Computed values

Formula, Symmetry, Case, Theory, Remark, Result, experiment
WTiN, #109, -, PET-MAD-S 1.6 (machine-learned potential), -, E_form -0.85 eV/atom, -
Cd7HgS4Se4, P1, "neutral Cd vacancy (site 2 of 7), 32-atom cell, from the pure elements", r2SCAN+rVV10, doubtful: it includes the strain energy of another functional's geometry, defect formation energy 4.21 eV, -
Ni3PtCo4, #160, -, PBEsol+DMFT, -, maximum long-time d-shell magnetic moment in the paramagnetic phase 1.193 μB; maximum equal-time d-shell moment 1.743 μB, -
RuNb2Te4, #12, -, DFT (r2SCAN), -, volume per atom 23.1 Å³ per atom, -
Sn5Te7, #164, "Sb_Sn defect (site 3 of 3), 20% Sb-doped", r2SCAN+rVV10, -, unit-cell parameter a 4.311 angstrom; length of lattice vector c 23.77 angstrom; average distance from the dopant site to its 6 nearest neighbors 3.084 angstrom; per-atom volume change ΔV/V0 0.408 %, -
CaSr2O3, #164, "Ba_Sr defect, 1/8 substitution", DFT (r2SCAN), -, substitution energy 0.84 eV, -
PbZrCa2O6, #146, "neutral Pb_Ca defect (site 1 of 2), 40-atom supercell", HISS, -, calculated max. energy gap near EF 3.589 eV; calculated E_LUMO − E_HOMO 3.589 eV, -
CdHg3Se3Te, R3m, "Zn substituting for Hg, 1 in 12", DFT (r2SCAN), -, substitution energy -0.97 eV, -
AlNi2CuTe4, #82, -, DFT (r2SCAN), -, crystal density 5.965 g/cc; average nearest-neighbor distance ⟨dNN⟩ 2.500 angstrom; unit-cell parameter a 5.842 angstrom; length of lattice vector c 11.72 angstrom; avg. distance from Cu to its 4 NNs 2.555 angstrom; avg. distance from Ni to its 4 NNs 2.468 angstrom, -
Cu2InGa5P4S4, I-42m, -, SOGGA11, -, volume per atom 20.3 Å³ per atom, -
RuNb2, #139, -, MACE-MPA-0 (machine-learned potential), without LO-TO splitting, ω_max(Γ) 248 cm^-1, -
Ta2O5, #59, "Cr_Ta defect, 12.5% Cr-doped", GW (G₀W₀@r2SCAN), -, calculated max. energy gap near EF 2.745 eV; calculated E_LUMO − E_HOMO 2.745 eV, undoped Ta2O5 (phase not stated): band gap 3.9 eV
HfAsP, #129, "(100) slab, film 3.6 angstroms in thickness", DFT (PBEsol), -, surface energy per unit area 1.10 J m-2, -
RhIr2Sc4, #166, -, DFT (PBEsol), -, B0 134 GPa, -
Sn6Au2Pd, -, "film with its surfaces parallel to the (100) planes, ca. 10 Å thick, in the ordered crystal's own setting", TASK, -, vacuum work function 4.21 eV, -
wolframite-type NbScO4, -, "Na_Nb defect, 1/4 substitution", DFT (r2SCAN), -, calculated max. energy gap near EF 2.428 eV; calculated E_LUMO − E_HOMO 0.465 eV, "undoped NbScO4 (monoclinic wolframite-type, P2/c): band gap 4.8 eV (powder, UV-vis diffuse reflectance)"
ZrCaO3, #63, "(010) slab, film 20.7 angstroms in thickness", DFT (PBEsol), -, calculated Eg^dir 1.831 eV, -
Zn8Cu3Ca3, #12, "Mg_Zn defect (5-fold site), 1/16 substitution", DFT (r2SCAN), -, substitution energy 0.40 eV, -
Co4Fe3Ge2, #164, "In_Ge defect, 1/8 substitution", DFT (r2SCAN), -, unit-cell parameter a 4.039 angstrom; length of lattice vector c 7.523 angstrom; average distance from the dopant site to its 8 nearest neighbors 2.570 angstrom; per-atom volume change ΔV/V0 1.683 %, -
Ag3AsS4, #121, "(100) slab, film 14.1 angstroms in thickness", r2SCAN+D3(BJ)-ATM, -, calculated Eg 1.10 eV, -
Sn4HfSe10, #164, "S_Se defect (site 2 of 5), 10% S-doped", SCAN+rVV10, -, calculated max. energy gap near EF 0.930 eV; calculated E_LUMO − E_HOMO 0.930 eV, -
LiSn2BiSe4, P2/m, "Zn substituting for Bi, 1 in 4", PET-OMAD-S (machine-learned potential), -, substitution energy 0.06 eV, -
AlGa2N3, #156, "C_N defect (site 2 of 6), 16.7% C-doped", DFT-LDA, doubtful, net spin magnetic moment per cell 0.210 μB; largest single-site spin moment (m_max) 0.062 μB, -
La2Cu2P3, P-1, -, MS1, -, mean density of states in a window of roughly ±0.4 eV centred on EF 0.113 states/eV per atom, -
CaRbSb, -, "film with its surfaces parallel to the (100) planes, ≈11 Å thick, Ca → Mg substitution at the outermost Ca sites", vdW-DF3-opt2, -, conduction band minimum below the vacuum level 3.04 eV, -
ZnRh2Ge, #225, "(110) slab, film 6.3 angstroms in thickness", r2SCAN+D3(BJ)-ATM, -, mean density of states in a window of roughly ±0.2 eV centred on EF 0.518 states/eV per atom, -
ordered Mg0.75Zn0.25O, #8, "(010) slab, film 4.9 angstroms in thickness", DFT-LDA, -, conduction band minimum below the vacuum level 3.39 eV, -
CsLiCu2Br4, I222, -, DFT (r2SCAN), -, E_form -1.21 eV/atom, -
BiIn3Te4, #139, "(100) slab, film 15.6 angstroms in thickness", hybrid DFT (HSE06), -, vacuum work function 4.32 eV, -
CoIr2, -, "film with its surfaces parallel to the (110) planes, ~9 Å slab cut parallel to {100} of the cubic parent structure, with Rh occupying the outermost Co sites", DFT (r2SCAN), doubtful, vacuum work function 5.34 eV, -
Cu5NiCo2, #25, "neutral Cu_Ni defect, relative to the pure elements, supercell of 32 atoms", DFT (r2SCAN), -, defect formation energy -0.14 eV, -
NaRb2AsF6, #225, -, HISS, -, calculated max. energy gap near EF 6.686 eV; calculated E_LUMO − E_HOMO 6.686 eV, -